First-principles data

RuLa2I2 [P-3m1, #164] was studied in r²SCAN+rVV10, where its E_f equals -1.00 eV atom⁻¹.
FeCuCl4 [P-42c, #112] was studied in r²SCAN+U, where its E_f equals -0.92 eV atom⁻¹.
chalcopyrite beryllium silicon nitride was studied in DFT (r2SCAN), where its E_f equals -1.40 eV atom⁻¹.
sodium tetrafluoroferrate (NaFeF4) [I4_1md, #109] was studied in r²SCAN+U, where its E_f equals -2.75 eV atom⁻¹.
Ta6C5 [C2/m, #12] was studied in DFT-PBE, where its E_f equals -0.64 eV atom⁻¹.
Ga2CoMg [P2_1/c, #14] was studied in DFT-PBE, where its E_f equals -0.27 eV atom⁻¹.
AlCo2Si2 [P-3m1, #164] was studied in DFT (r2SCAN), where its E_f equals -0.45 eV atom⁻¹.
AlCo4Fe2Nb [P4/mmm, #123] was studied in DFT (r2SCAN), where its E_f equals -0.22 eV atom⁻¹.
Within r²SCANh, GaAg2BS4 [I-4, #82] is found to have an E_f of -0.51 eV atom⁻¹.
Be2LiKF6 [C2/c, #15] was studied in DFT (r2SCAN), where its E_f equals -3.37 eV atom⁻¹.
AuCu4Sc [F-43m, #216] was studied in DFT (r2SCAN), where its E_f equals -0.33 eV atom⁻¹.
Within HSEsol, ordered KBr0.5Cl0.5 [R3m, #160] is found to have an E_f of -1.98 eV atom⁻¹.
TiMo [Pm-3m] was studied in r²SCAN+rVV10, where its E_f equals 0.00 eV atom⁻¹.
Within DFT (r2SCAN), Ca3Mn3Sn2Ge [P-62m] is found to have an E_f of -0.47 eV atom⁻¹.
Sc2Ir5Pt [P4/mmm] was studied in DFT (r2SCAN), where its E_f equals -0.73 eV atom⁻¹.
Within hybrid DFT (HSE06), LiAlO2 [P41212] is found to have an E_f of -2.84 eV atom⁻¹. Experiment gives it a formation enthalpy of -1190 kJ/mol, or -3.08 eV/atom (298 K, Kubaschewski's thermochemical tables).